Within LDA (VWN), In3Bi2 (space group P-3m1) (on the lattice of In3Sb2) is found to have a density of states N(E) averaged over approximately E_F ± 0.2 eV of 0.393 states/eV per atom. Within DFT (r2SCAN), wolframite-type zinc tungstate (ε_[001] = -1.2%, uniaxial) is found to have an ε(0) of 17.3. Measurements on unstrained ZnWO4 (P2/c) find a static permittivity of 15 (microwave permittivity). Zr3HfO8 (space group I-42m, No. 121) was studied in PET-MAD-S 1.6 (machine-learned potential), where its volume per atom equals 11.3 A^3/atom. Cs2PtCl6 (cesium chloroplatinate) (space group Fm-3m, No. 225) was studied in PET-MAD-S 1.6 (machine-learned potential), where its volume per atom equals 30.7 A^3/atom. Experimentally, it has a volume of 29.41 Å³/atom (diffraction). Pd3YMg2 (space group P4/mmm, No. 123) was studied in HSE12s, where its min. optical phonon freq. at Γ (imag. as negative) equals 73.03 cm-1. TaHf2CN2 (space group I4/mmm, No. 139) was studied in DFT-PBEsol, where its phonon-limited basal-plane resistivity at 300 K equals 11.69 micro-ohm cm, its phonon-limited electrical resistivity ρ_c at 300 K equals 35.96 micro-ohm cm, its electron-phonon coupling strength λ equals 0.606 and its mean free path l_e of conduction electrons at 300 K equals 5.986 nm. Ti2N (dititanium nitride) (space group P-3m1, No. 164) was studied in MS-B86bl, where its volume per atom equals 12.5 A^3/atom. In experiments on Ti2N (I41/amd), the volume is 12.58 Å³/atom (diffraction). Within r2SCAN+D3(BJ), Cr2S3Se (space group P3m1) (at 6 GPa) (remark: without LO-TO splitting) is found to have a highest-frequency Γ mode without LO–TO splitting of 527 cm-1. InAl6N7 (space group R3m) (-0.5% uniaxial strain along [0001]) was studied in DFT-PBEsol, where its computed bandgap energy equals 1.41 eV. MoNa3O3F3 (space group R3, No. 146) (ε_biax = -1.5% in the (0001) plane) was studied in DFT-PBEsol, where its min. optical phonon freq. at Γ (imag. as negative) equals 128.0 cm-1, its mean high-frequency relative permittivity equals 2.562, its isotropically averaged refractive index n(λ → ∞) equals 1.601 and its optical birefringence (extraordinary minus ordinary) equals -0.094. GeSiS4 (space group I-4, No. 82) was studied in TASK, where its hole effective mass (harmonic mean over directions) equals 1.307 mₑ. Within DFT-PBEsol, Sn3MgS2Se2 (space group R3m, No. 160) is found to have a density of states N(E) averaged over approximately E_F ± 0.2 eV of 0.037 states/eV per atom. Within DFT (r2SCAN), NiAs-type titanium monoselenide (ε_biax = -1% in the (11-20) plane) is found to have a min. optical phonon freq. at Γ (imag. as negative) of 173.1 cm-1. SrBe2P2 (space group P-3m1) was studied in BEEF-vdW (remark: doubtful), where its conduction-band effective mass equals 0.43 mₑ. PtS (platinum(II) sulfide) (space group P42/mmc, No. 131) (-2.4% (110) biaxial strain, out-of-plane dimension fixed) was studied in TPSS, where its computed smallest valence-to-conduction band gap at the same k-point equals 0.963 eV. In experiments on unstrained PtS (tetragonal, B17, P42/mmc), the optical gap is 0.8 eV (polycrystal). Within DFT (LDA), HfVSi2O7 (space group C2) is found to have a magnetization M of 0.27 μB/atom. Within hybrid DFT (HSE06), InCl (space group P63/mmc) is found to have a computed smallest valence-to-conduction band gap at the same k-point of 3.302 eV. Within r2SCAN50, Ca3NSb (space group P63/mmc, No. 194) is found to have a computed bandgap energy of 3.37 eV. Al8CdCaO14 (space group C2, No. 5) was studied in DFT (r2SCAN), where its theoretical density equals 3.336 g cm⁻³, its avg. NN distance r_NN equals 1.793 angstrom, its a equals 12.72 angstrom, its length of lattice vector b equals 8.871 angstrom, its unit-cell edge length c equals 5.428 angstrom and its lattice parameter β (conventional cell) equals 105.8 deg. Within PET-OMAD-S (machine-learned potential), CuBaSb (space group P-6m2, No. 187) (remark: without LO-TO splitting) is found to have a highest-frequency Γ mode without LO–TO splitting of 174 cm-1. Within vdW-DF-C09, IrCa2H5 (space group I4mm, No. 107) (using the Sr2IrH5 cell parameters) is found to have a min. optical phonon freq. at Γ (imag. as negative) of 110.8 cm-1. PtHfO4 (space group I41md, No. 109) was studied in SG4, where its Debye temperature Θ_D from the average sound velocity equals 413.6 K. calcite-type indium borate (space group R-3c, No. 167) was studied in PET-OMAD-S (machine-learned potential), where its volume per atom equals 10.5 A^3/atom. As measured, it has a volume of 10.36 Å³/atom (296 K, diffraction). Hg2Mg4SeTe5 (space group P3m1) was studied in SOGGA, where its B_0 equals 40 GPa.